| formula | symmetry | case | theory | remark | result | experiment |
|---|---|---|---|---|---|---|
| HfSe3 | P21/m | -1% biaxial strain in the (001) plane | HSE06+D3(BJ) | doubtful: the result may have an error that comes from the set-up or the analysis | calculated minimum direct band gap 0.860 eV; mean in-plane stress (negative in compression) -1.513 GPa | - |
| Sc2H2O2SeS | Pm | - | SevenNet-0 (machine-learned potential) | - | enthalpy of formation -1.94 eV per atom | - |
| Ba2SrSc | Pmmm | - | DFT (PBEsol) | - | enthalpy of formation 0.29 eV per atom | - |
| NbAu2 | P6/mmm | at 8 GPa | optB86b-vdW | - | volume 16.5 Å³/atom | NbAu2 (P6/mmm) at ambient pressure: volume = 16.89 Å³/atom (diffraction) |
| RuFeO3 | Amm2 | - | r2SCAN meta-GGA | not the ground state; doubtful | enthalpy of formation -1.14 eV per atom | - |
| LaTi2AlC | P4/mmm | - | DFT (PBEsol) | - | bulk modulus K 104 GPa | - |
| AlB2-type MnB2 | - | - | optB86b-vdW+SOC | - | net magnetization 0.00 μB per atom | saturation moment per atom = 0.0833 μB (AlB2 type, bulk magnetic measurements) |
| MgLu2SiO6 | R-3 | - | r2SCAN+D3(BJ) | - | ε(0) 27.4 | - |
| Sn3Pb2SeTe4 | C2/m | - | optB88-vdW | doubtful: it includes the strain energy of another functional's geometry | enthalpy of formation -0.39 eV per atom | - |
| MnFeAl2 | P4/mmm | - | r2SCAN+SOC | - | net magnetization 0.67 μB per atom | MnFeAl2 (alloy, Pm-3m): saturation moment per atom = 0.4725 μB (5 K, vibrating sample magnetometry) |
| Al3BN3P | P3m1 | constrained to the Ga3BN3P lattice | MN15-L | - | calculated minimum direct band gap 1.536 eV | - |
| MoP2 | Cmc2_1 | -0.5% uniaxial deformation along [100] | DFT (PBEsol) | without LO-TO splitting | highest Γ-point phonon frequency 530 1/cm | - |
| Hg3ZnS4 | I-42m | - | revM06 | - | volume 24.5 Å³/atom | - |
| Be2ZnSSe2 | Cmc2_1 | - | HSE06 hybrid DFT | - | volume 17.9 Å³/atom | - |
| CsMgAgSe2 | Cmme | - | DFT-LDA | - | enthalpy of formation -0.96 eV per atom | - |
| orthorhombic VIr | - | - | MACE-MPA-0 (machine-learned potential) | - | enthalpy of formation -0.51 eV per atom | - |
| Y2CN2O2 | P6_3/mmc | +1.5% uniaxial deformation along [0001] | PET-OMat-S (machine-learned potential) | - | E(ε) − E(0) 1.741 meV atom⁻¹; σ (uniaxial, tension positive) 2.652 GPa | - |
| LaNiAl4Ge2 | R-3m | -1% (0001) biaxial strain | DFT (PBEsol) | - | DOS within ~0.2 eV of E_F 0.229 states/eV per atom; E(ε) − E(0) 2.210 meV atom⁻¹; mean in-plane stress (negative in compression) -1.929 GPa | - |
| TaWTi2C4 | Pmm2 | - | PET-OMat-S (machine-learned potential) | - | bulk modulus K 254 GPa | - |
| Sr2Au2ZnSi5 | Amm2 | - | DFT (PBEsol) | - | bulk modulus K 83 GPa | - |
| Ca2LaTaO6 | R-3 | on the lattice of Sr2LaTaO6 | AM05 | - | calculated minimum direct band gap 3.865 eV | - |
| PSe2 | C2 | - | rVV10 | - | lowest zone-center optical phonon frequency (negative if imaginary) 27.13 1/cm | - |
| HfZrMo2Si2 | Cm | - | DFT (PBEsol) | - | bulk modulus K 189 GPa | - |
| beta-TiBr3 | - | at a pressure of 3 GPa | optB86b-vdW | doubtful | spin polarization near the Fermi level 42.67 % | - |
| Ti3Ir2NiAl3 | P-62m | +1.5% biaxial strain in the (0001) plane | r2SCAN meta-GGA | - | lowest zone-center optical phonon frequency (negative if imaginary) 95.70 1/cm | - |
| MoTiSiGe3 | C2 | -1.5% (010) biaxial strain | BEEF-vdW | - | calculated VBM–CBM gap 0.00 eV | - |
| LiAgPb2I6 | R3 | - | DFT (PBEsol) | - | volume 36.1 Å³/atom | - |
| alpha-Sn | Fd-3m | +1% (110) biaxial strain | r2SCAN meta-GGA | - | volume 35.9 Å³/atom | unstrained Sn (Fd-3m): volume = 34.19 Å³/atom (diffraction) |
| TaNb5N6 | R32 | - | OFR2 | - | enthalpy of formation -1.42 eV per atom | - |
| Nb3SeS8 | C2/m | - | HSE06+D3(BJ) | - | DOS within ~0.4 eV of E_F 0.395 states/eV per atom | - |
| CaNb2Pt2 | I4/mmm | - | PET-OMat-S (machine-learned potential) | - | G_H 9.02 GPa; E_Hill 26.28 GPa; elastic stiffness coefficient c11 101.2 GPa; elastic stiffness coefficient c12 99.82 GPa; elastic stiffness coefficient c13 125.4 GPa; elastic stiffness coefficient c33 180.1 GPa | - |
| Ca4YScS6 | C2/m | constrained to the Ca4YScSe6 lattice | HSE06 hybrid DFT | - | calculated VBM–CBM gap 0.00 eV | - |